Computed values

compound  space group  system  theory  remark  result  observed
ordered Na₀.₅Li₀.₅BiO₂  C2, #5  -  HSE06  -  calculated minimum direct band gap 2.34 eV  -
InMo₆S₈ Chevrel phase  -  -  r²SCAN  -  formation energy from the elements -0.78 eV atom⁻¹  -
DyNi4In  F-43m  -  PBE  -  formation energy from the elements -0.39 eV atom⁻¹  -
Zn₃NiS₄  Pm-3m, #221  -  r²SCAN  -  largest atomic magnetic moment 1.32 Bohr magnetons; saturation magnetization 0.00 T; min(E_non-FM) − EFM -332 meV per magnetic atom  -
RaBa₂WO₆  I4/m, #87  -  HSE06  -  calculated minimum direct band gap 4.23 eV  -
BaFeAlO₄  Pm, #6  -  r2SCAN+U  -  magnetic moment per atom 0.00 μB/atom  -
Nb₃S₄  P6₃/m, #176  -  r²SCAN  -  mean atomic volume 19.5 Å³/atom  -
Na₅Cu₂Ni₃O₁₀  P-1, #2  -  r2SCAN+U  -  formation energy from the elements -1.29 eV atom⁻¹  -
Sr₂MnIF₅  Immm, #71  -  HSE06  -  mean atomic volume 17.9 Å³/atom  -
La2BiSb  R-3m  -  r2SCAN+rVV10  -  magnetic moment per atom 0.00 μB/atom  -
YAl3C3  R3m  -  r²SCAN  -  magnetic moment per atom 0.00 μB/atom  -
HfSnCl₆  P312, #149  -  r2SCAN+rVV10  -  mean atomic volume 29.6 Å³/atom  -
Ni₃MnFe₂O₈  Cm, #8  -  r²SCAN  -  magnetic moment per atom 0.36 μB/atom  -
Cs2H17  Pmm2  -  G0W0@HSE06  -  minimum direct energy gap Eg from HSE06-based G₀W₀ 6.02 eV; smallest vertical gap relative to the band gap Eg, both from HSE06-based G₀W₀ 0.06 eV  -
CsInF₃  Fm-3m, #225  -  DD-r2SCANH with spin-orbit coupling  -  calculated VBM–CBM gap 5.70 eV  -
FeCrO₃  R-3, #148  -  PBE+U  -  mean atomic volume 10.3 Å³/atom  -
KFe(CN2)2  I-42d  -  r²SCAN  -  mean atomic volume 19.3 Å³/atom  -
ordered As₂Te₀.₅Se₂.₅  P1, #1  -  r²SCAN  -  mass per unit volume 4.28 g/cc; signed distance to the hull of all other phases (positive above) 34 meV per atom; crystal binding energy relative to isolated atoms 2.72 eV atom⁻¹  -
Ca₂Mn₂AsCl₅  R-3m, #166  -  r2SCAN+U+rVV10  -  largest atomic magnetic moment 4.58 Bohr magnetons; min(E_non-FM) − EFM -125 meV per magnetic atom  -
YbHO  F-43m, #216  -  the Hubbard-I limit (on PBEsol, with multiplets scaled to measurement)  -  valence-band-to-4f charge-transfer energy 3.3 eV; rare-earth valence (Hubbard-I) 3  -
Sr2ScRuO6  I4/m  -  HSE06  -  calculated VBM–CBM gap 2.08 eV  -
ThNTe  P4/nmm  -  r2SCAN+rVV10  -  mass per unit volume 8.79 g/cc; crystal binding energy relative to isolated atoms 6.14 eV atom⁻¹; DOS at the Fermi level 0.151 per eV per atom  -
KCdScTe₃  Cmcm, #63  -  r²SCAN  -  formation energy from the elements -1.14 eV atom⁻¹  -
CeW₂CN₂  C2/m, #12  -  PBE  -  mean atomic volume 12.0 Å³/atom  -
SrRuSbO6  P-31m  -  r²SCAN  -  mass per unit volume 5.30 g/cc; signed distance to the hull of all other phases (positive above) 1 meV per atom; crystal binding energy relative to isolated atoms 4.95 eV atom⁻¹  -
TlYTe₂  R-3m, #166  -  r2SCAN+rVV10  -  shear modulus 22 GPa; Young's modulus E 55 GPa  -
CaPtF6  R-3  -  PBE  -  mass per unit volume 4.41 g/cc; signed distance to the hull of all other phases (positive above) -117 meV per atom; crystal binding energy relative to isolated atoms 4.17 eV atom⁻¹  density 4.86 g/cm³ (LiSbF6 type, powder)
HoMn₂Si₂  I4/mmm, #139  -  r²SCAN  4f levels left out  calculated VBM–CBM gap 0.00 eV  -
Mg2Ta2Ir3Pt  P42/mcm  -  PBE  -  magnetic moment per atom 0.00 μB/atom  -
NdAlO₃  R-3c, #167  -  r²SCAN  4f levels left out  calculated VBM–CBM gap 4.77 eV  -
MgBe₂H₆  C2/c, #15  -  r²SCAN  -  mass per unit volume 1.03 g/cc; signed distance to the hull of all other phases (positive above) 17 meV per atom; crystal binding energy relative to isolated atoms 2.72 eV atom⁻¹  -
FeN2  Pnnm  no spin  r²SCAN  -  mass per unit volume 6.17 g/cc; crystal binding energy relative to isolated atoms 4.55 eV atom⁻¹; DOS at the Fermi level 0.381 per eV per atom  -